Simulation summary

compound  space group  system  functional  remark  result  lab value
V7Ru intermetallic  #139  (100) facet, 6.3 Å thick  vdW-DF2  -  density of electronic states g(E) within roughly 0.2 eV on either side of the Fermi level 1.367 states/eV per atom  -
Co3Cu4 intermetallic  #160  -  PBEsol  -  E_form 0.1 eV/atom  -
orthorhombic UB2C  -  C_B^{0} center, 32-site supercell  PBEsol  -  mean radial displacement of the defect's first coordination shell (positive outward) -0.060 angstrom; maximum host-atom displacement 0.060 angstrom  -
ScZrP2 (scandium zirconium phosphide)  #166  (11-20) facet, 5.5 Å thick  PBEsol  -  surface energy 1.8 J/m2  -
NaMnBi intermetallic  #129  -  mBEEF  -  largest local magnetic moment (spin contribution) 4.109 μ_B  ordered moment = 4.5 μB (for Mn, give or take 0.1, at 16 K, by neutron diffraction)
Ca2AgCu4As3 (calcium silver copper arsenide)  #115  V_As^{0} center (4-fold site), vs. pure elements, 30 atoms/cell  AM05  doubtful: it includes the strain energy of another functional's geometry  formation energy E_f 2.7 eV  -
Zr6FeSn2 intermetallic  #189  -  r²SCAN  -  unit-cell parameter a 8.003 angstrom; unit-cell parameter c 3.472 angstrom  a = 7.994, c = 3.465 Å (polycrystal, powder X-ray diffraction)
Ti6Al2C  Fm-3m  -  rev-vdW-DF2  -  magnetic moment per atom 0.2 μ_B/atom  -
Ba2CuN2 (barium copper nitride)  #139  V_Cu^{0} center, 25-site supercell  LDA  -  density of electronic states g(E) within roughly 0.4 eV on either side of the Fermi level 0.751 states/eV per atom  -
TiMo2NbTe7Se  #6  -  mBEEF  doubtful: it includes the strain energy of another functional's geometry  mixing enthalpy with respect to Pmm2 TiMo2NbSe8 and Pmm2 TiMo2NbTe8 9.383 meV atom⁻¹  -
rock-salt YP  Fm-3m  Te substituting for P, 1 in 16  r²SCAN  -  energy of substitution 0.2 eV  -
PdNi5Te6Se2  #160  -  PBEsol  -  E_form -0.3 eV/atom  -
Zr4AgZn intermetallic  #123  -  PBEsol  -  elastic stiffness c33 127.6 GPa; elastic stiffness c44 71.44 GPa; ν (Hill average) 0.340; v_L (polycrystal) 4.687 km/s; polycrystalline transverse sound velocity 2.309 km/s; Debye characteristic temperature from elastic data 283.9 K  -
MgTa2Pd9 intermetallic  #123  Nb_Ta center, on 1 of 8 sublattice sites  r²SCAN  -  energy of substitution 0.2 eV  -
ZnTe  F-43m  Sc substituting for Zn, 1 in 16  WC  doubtful: the moment doesn't fit the electron count, so bands are partly filled on this k-mesh  calculated maximum bandgap in the neighbourhood of the Fermi energy 1.394 eV; calculated highest occupied to lowest unoccupied eigenvalue gap 0.000 eV  undoped ZnTe (zincblende, F-43m): band gap = 2.3 eV
FeIrPt6  I4/mmm  (100) surface, 9.6 Å film  PET-OMat-S (machine-learned potential)  -  surface energy 2.1 J/m2  -
K6Fe2O5  Cm  S substituting for O (site 2 of 3), 1 in 10  r²SCAN  -  total spin moment per cell 0.000 μ_B; largest local magnetic moment (spin contribution) 3.284 μ_B  -
Mn4Fe3CoAl4 intermetallic  #107  -  MACE-MPA-0 (machine-learned potential)  -  compression modulus 132 GPa  -
Y3Ni2Si2  Immm  (100) surface, 10.0 Å film  PBEsol  -  vacuum work function 3.7 eV  -
YScGe2O7  C2  neutral O vacancy (site 4 of 4), 33-atom cell  LDA  -  calculated maximum bandgap in the neighbourhood of the Fermi energy 3.056 eV; calculated highest occupied to lowest unoccupied eigenvalue gap 3.056 eV  -
CaZnSi  P63/mmc  (11-20) surface, 4.2 Å film  SevenNet-0 (machine-learned potential)  -  surface energy 1.0 J/m2  -
Ru3CoAl4 intermetallic  -  (100) slab, ~8 Å slab cut parallel to the {110} planes of the cubic parent structure  r²SCAN  -  vacuum work function 4.8 eV  -
Nb2CN  P-6m2  neutral N vacancy (site 1 of 2), 48-atom cell  r²SCAN  -  density of electronic states g(E) within roughly 0.4 eV on either side of the Fermi level 0.455 states/eV per atom  -
Co2Cu5 intermetallic  #12  (100) facet, 12.3 Å thick  r²SCAN  -  surface energy 2.0 J/m2  -